{"compound": "SnCdSSe", "system": "2D form", "method": "HSEsol", "theoretical E_gap [eV]": 1.00}
{"compound": "ZnIn₂P₂I₂", "space_group": "#160", "method": "LDA", "volume [Å³/atom]": 28.6}
{"compound": "3C-SiC", "space_group": "#216", "system": "uniaxial [110] strain of +3%, laterally clamped", "method": "GLLB-SC", "me* [m0]": 0.31, "experimental value": "unstrained SiC (3C, F-43m): electron mass 0.32 m_e (conductivity)"}
{"compound": "Cs₂Cu₂TiSe₄", "space_group": "#132", "system": "under an applied pressure of 1.5 GPa", "method": "PBEsol", "theoretical E_gap [eV]": 1.28}
{"compound": "BaAl₂ZrO₆", "space_group": "#155", "method": "PBEsol", "hole conductivity effective mass (directional harmonic mean) [m0]": 1.024}
{"compound": "Al₃As₂Sb", "space_group": "#44", "system": "uniaxial strain ∥ [100]: +1.6%", "method": "PET-MAD-S 1.6+D3(BJ) (machine-learned potential)", "remark": "without LO-TO splitting", "highest-frequency Γ mode without LO–TO splitting [cm^-1]": 353}
{"compound": "LiBiZr₂O₆", "space_group": "#146", "method": "r2SCAN", "remark": "doubtful: it includes the strain energy of another functional's geometry", "ΔHf [eV/atom]": -2.87}
{"compound": "Hf₄SnO₁₀", "space_group": "#12", "method": "PBEsol", "theoretical E_gap [eV]": 2.69}
{"compound": "Ba₂ZnTeO₆", "space_group": "#225", "system": "(001) biaxial strain, ε = -1%", "method": "BLYP", "remark": "doubtful", "hole conductivity effective mass (directional harmonic mean) [m0]": 1.249}
{"compound": "WCrSi₄", "space_group": "#65", "system": "(001) biaxial strain, ε = -1.6%", "method": "BLYP", "density of states within about 0.2 eV of the Fermi energy [states/eV per atom]": 0.090}
{"compound": "AlInMnNi", "space_group": "#123", "system": "(001) biaxial strain, ε = +2%", "method": "r2SCAN", "density of states within about 0.2 eV of the Fermi energy [states/eV per atom]": 0.445, "spin polarisation of the electronic states near the Fermi level [%]": -11.48, "maximum local spin moment [Bohr magnetons]": 3.426}
{"compound": "W₂Mo₂S₃Se₅", "space_group": "#156", "system": "(0001) biaxial strain, ε∥ = -3%, ε⊥ = 0", "method": "HSE06@PBE", "theoretical E_gap [eV]": 1.03}
{"compound": "GaAlB2N4", "space_group": "P-6m2", "method": "PBE+D3(BJ)", "volume [Å³/atom]": 11.4}
{"compound": "L12 Fe3Ni", "space_group": "Pm-3m", "method": "SevenNet-0 (machine-learned potential)", "volume [Å³/atom]": 11.6}
{"compound": "Fe₁₃Co₃", "space_group": "#123", "method": "LDA", "remark": "doubtful: it includes the strain energy of another functional's geometry", "ΔHf [eV/atom]": 0.02}
{"compound": "spinel CdRh₂O₄", "method": "TPSS", "remark": "doubtful: it includes the strain energy of another functional's geometry", "ΔHf [eV/atom]": -0.87}
{"compound": "GaSe", "system": "2D form, with the lattice vectors of GaTe", "method": "PBEsol", "ionisation energy [eV]": 5.74}
{"compound": "Mn3FePt12", "space_group": "P4/mmm", "method": "PET-OMat-S (machine-learned potential)", "remark": "without LO-TO splitting", "highest-frequency Γ mode without LO–TO splitting [cm^-1]": 202}
{"compound": "NbMoSe3S", "space_group": "P3m1", "system": "-3% biaxial strain in the (0001) plane", "method": "PBEsol", "remark": "doubtful: it includes the strain energy of another functional's geometry", "total energy per atom referenced to zero strain [meV atom⁻¹]": 22.42}
{"compound": "Hg₃SeTe₂", "space_group": "#156", "method": "Stillinger-Weber (force field)", "volume [Å³/atom]": 31.8}
{"compound": "NiPdSi₂", "space_group": "#4", "system": "(100) biaxial strain, ε = +1.5%", "method": "r2SCAN", "volume [Å³/atom]": 12.9}
{"compound": "AuScF4", "space_group": "R-3m", "method": "PBE", "lowest zone-centre optic mode frequency (negative when imaginary) [cm^-1]": 70.41}
{"compound": "BN", "space_group": "P-6m2", "system": "at 1 GPa", "method": "rev-vdW-DF2", "theoretical smallest valence-to-conduction band gap at the same k-point [eV]": 4.369, "experimental value": "BN (hexagonal (layered), P63/mmc): smallest direct gap 6.42 eV (film, 300 K, photocurrent excitation spectroscopy)"}
{"compound": "SnSi3Ge4", "space_group": "R3m", "system": "-3.6% biaxial strain in the (10-10) plane", "method": "PBEsol", "volume [Å³/atom]": 22.3}
{"compound": "Ni₆In₂BiSb", "space_group": "#25", "system": "(100) biaxial strain, ε = +0.5%", "method": "r2SCAN", "maximum first-shell bond length around antimony [Å]": 2.720, "strain perpendicular to the (100) plane [%]": -0.491}
{"compound": "BaTaTe₃", "space_group": "#194", "method": "PET-OMat-S (machine-learned potential)", "ΔHf [eV/atom]": -0.82}
{"compound": "HfCo₆Ge₄Si₂", "space_group": "#187", "system": "(112̄0) biaxial strain, ε = +2%", "method": "r2SCAN", "volume [Å³/atom]": 12.8}
{"compound": "Sn₃SiO₈", "space_group": "#10", "method": "mBJ", "theoretical E_gap [eV]": 2.93}
{"compound": "HfTe₂", "space_group": "#164", "method": "r2SCAN+rVV10", "volume [Å³/atom]": 30.9}
{"compound": "delta-TiH₂", "space_group": "#225", "method": "WC", "density of states within about 0.2 eV of the Fermi energy [states/eV per atom]": 0.583, "mean Fermi velocity ⟨vF⟩ [10⁵ m/s]": 1.900}
{"compound": "CsAuCuI3", "space_group": "Ama2", "method": "WC", "volume [Å³/atom]": 33.9}
{"compound": "LaPb2TaO6", "space_group": "C2/m", "system": "+2.4% biaxial strain in the (001) plane, other dimensions held", "method": "PBE", "me* [m0]": 0.36}